DFT results

Q: What does vdW-DF-cx give for Mn₂BiO₅ (space group Pbam)?
A: The ΔH_f is -1.71 eV per atom.

Q: What does LDA give for GaTi₂ (space group P6₃/mmc)?
A: The mean atomic volume is 15.0 Å³/atom.
In the lab, it shows a volume of 16.15 Å³/atom (diffraction).

Task: estimate the PET-OMat (a learned potential that was trained on PBE), at its own relaxed structure and not DFT's result for orthorhombic YF₃ (space group Pnma).
Answer: ΔH_f -4.12 eV per atom
When YF3 (Pnma) is measured, the formation enthalpy is -1718.8 kJ/mol, or -4.4535 eV/atom (298 K).

Task: estimate the optB86b-vdW result for TiRh (space group P4/mmm).
Answer: P-wave velocity 5.63 km s⁻¹, transverse speed of sound 2.45 km s⁻¹ and Debye temperature 336 K
In experiments on TiRh (phase not stated), the Debye temperature is 383 K (calorimetric).

Task: estimate the PBE result for EuKGeS₄ (space group P2₁).
Answer: a 6.728 angstrom, b lattice parameter 6.756 angstrom, lattice parameter c 8.796 angstrom and β 107.14 °

Task: estimate the vdW-DF3-opt2 result for orthorhombic Ag₂SO₄.
Answer: ΔH_f -0.92 eV per atom
In experiments on it, the formation enthalpy is -716 kJ/mol, or -1.06 eV/atom (298.15 K, evaluated thermochemical table).

Q: What does r2SCAN give for SnZrPd₂ (space group Fm-3m)?
A: The a is 6.601 angstrom.
In the lab, it shows a = 6.561 Å (cubic MnCu2Al-type full Heusler, 300 K, powder XRD).

Q: What does LC-ωPBE give for Sn₂P₂S₆ (space group Pc) (on the r2SCAN structure)?
A: The calculated band gap is 7.29 eV.

Q: What does HSEsol give for antifluorite Na₂Te?
A: The calculated band gap is 2.84 eV.

Task: estimate the vdW-DF2 result for GaPd (space group P2₁3).
Answer: P-wave velocity 3.24 km s⁻¹, transverse speed of sound 1.74 km s⁻¹ and Debye temperature 222 K

Q: What does PBE0 give for vacancy-ordered double perovskite SnCs₂I₆?
A: The a is 11.941 angstrom.
In experiments on SnCs2I6 (Fm-3m), a = 11.642 Å (cubic K2PtCl6 type, 300 K, powder XRD).

Task: estimate the LDA result for Bi₂Mg₂Ca (space group P-3m1).
Answer: mean atomic volume 28.4 Å³/atom
Measurements on it find a volume of 29.76 Å³/atom (diffraction).

Task: estimate the revPBE+D3 result for chrysoberyl (Al₂BeO₄).
Answer: ΔH_f -2.90 eV per atom
Experiment gives it a formation enthalpy of -2301 kJ/mol (298 K, Kubaschewski's thermochemical tables).

Q: What does PBE give for DyFeO3 (space group Pnma)?
A: The ΔH_f is -2.42 eV per atom.
As measured, it has a formation enthalpy of -1370 kJ/mol (298.15 K, solid-state electrochemical cells and DSC).

Task: estimate the BLYP result for portlandite (CaO₂H₂).
Answer: calculated min. direct gap 4.00 eV

Task: estimate the r2SCAN+rVV10 result for Ta₃Ba₄LiO₁₂ (space group P6₃mc).
Answer: E_coh 6.80 eV per atom

Task: estimate the r2SCAN result for ZnEuGeS₄ (space group Fddd).
Answer: magnetization M 0.50 μ_B/atom

Task: estimate the MS2 result for CeS (space group Fm-3m).
Answer: a 5.769 angstrom
Experiment gives it a = 5.778 Å (cubic).

Task: estimate the r2SCAN0 result for CoBr₂ (space group P-3m1) (on the r2SCAN+U+rVV10 structure).
Answer: calculated band gap 4.99 eV
In experiments on CoBr2 (P-3m1), the band gap is 3.0 eV (film, 1 layer, scanning tunnelling spectroscopy).

Q: What does RPBE give for TlSe-type TlS?
A: The ΔH_f is -0.19 eV per atom.
In the lab, it shows a formation enthalpy of -52.72 kJ/mol (298 K).

Q: What does MS2 give for pyrite-type OsTe₂?
A: The a is 6.374 angstrom.
When OsTe2 (Pa-3) is measured, a = 6.38 Å (C2 (pyrite type), diffraction).

Q: What does HSE06 give for Al₂SrO₄ (space group P2₁)?
A: The ΔH_f is -3.17 eV per atom.
Measurements on it find a formation enthalpy of -2338.9 kJ/mol (α, 298 K).

Q: What does PBEsol give for almandine (Al₂Fe₃Si₃O₁₂)?
A: The orientation-averaged shear modulus G is 71.9 GPa, the tensile modulus (isotropic) is 189 GPa, the ν (polycrystalline) is 0.315, the single-crystal elastic constant C11 is 278 GPa, the single-crystal elastic constant C12 is 117 GPa and the single-crystal elastic constant C13 is 117 GPa.
Measurements on it find a shear modulus of 99 GPa (almandine garnet), a Young's modulus of 241.8 GPa (almandine), a Poisson's ratio of 0.27 (almandine, 298 K, average over crystal directions), a C11 of 304.8 GPa (almandine garnet, single crystal, 293 K, natural garnet) and a C12 of 112.3 GPa (almandine garnet, single crystal, 293 K, natural garnet).

Task: estimate the PBEsol result for huntite-type YAl₃B₄O₁₂.
Answer: a 9.300 angstrom and lattice parameter c 7.209 angstrom
When it is measured, a = 9.295, c = 7.243 Å (huntite type, single crystal, X-ray diffraction).